Computed values

Crystal	Space group	Case	Functional	Volume [Å³/atom]	experiment
Fe5MnNi6	Immm	-	SevenNet-l3i5 (machine-learned potential)	11.2	-
Se (selenium)	R-3m	-	rev-vdW-DF2	25.7	Se (P21/c): volume = 29.81 Å³/atom (299 K, diffraction)
Cu4CdHgBr8	Amm2	-	r2SCAN meta-GGA	27.3	-
TaNbO4	R3m	-	HSE06+D3(BJ)	11.9	-
CdSe (cadmium selenide)	P4_2/mnm	+1.5% (100) biaxial strain	DFT (PBEsol)	28.8	unstrained CdSe (P63mc): volume = 28.05 Å³/atom (diffraction)
SnGeSi4N8	Pm	-	DFT (PBEsol)	11.7	-
Ti3Ge2SiN8	R3m	-	r2SCAN meta-GGA	10.1	-
IrAl2	Fm-3m	-	SCAN+rVV10	16.4	-
NpN (neptunium nitride)	Fm-3m	-	DFT-LDA	13.4	-
SrAg2Ga3	P6/mmm	-	DFT (PBEsol)	19.7	-
Mo2VS4Se2	P3m1	-	rev-vdW-DF2	19.0	-
Sb2InSn	P4/mmm	-	DFT (PBEsol)	27.8	-
C3H5NS2	P-1	-	rVV10	11.0	volume = 11.34 Å³/atom (120 K, diffraction)
MnFe2SiGe	P2/m	-	PET-OMat-S (machine-learned potential)	12.8	-
CrAl3	I4/mmm	-	HSE06 hybrid DFT	15.2	-
V2TiMoS8	Pmm2	-	HSE06+D3(BJ)	16.7	-
stannite Cu2ZnSiTe4	I-42m	+3% (110) biaxial strain	HSE06 hybrid DFT	28.0	-
LiInGa4Se8	P-42m	-	BLYP	28.3	-
Pt3Te2	R32	+0.75% (11-20) biaxial strain	r2SCAN meta-GGA	21.4	-
BeHg2SSe2	Cmc2_1	-	mBEEF	23.4	-
ScNbO4 (scandium niobate)	Cmmm	-1.6% uniaxial deformation along [100]	DFT (PBEsol)	11.6	-
LaIrFeB2	I-4m2	-	HISS	14.8	-
Mg3Y4Ag	P4/mmm	-1% biaxial strain in the (110) plane	r2SCAN meta-GGA	26.2	-
ZnIn2S2TeSe	P1	-	DFT (PBEsol)	26.4	-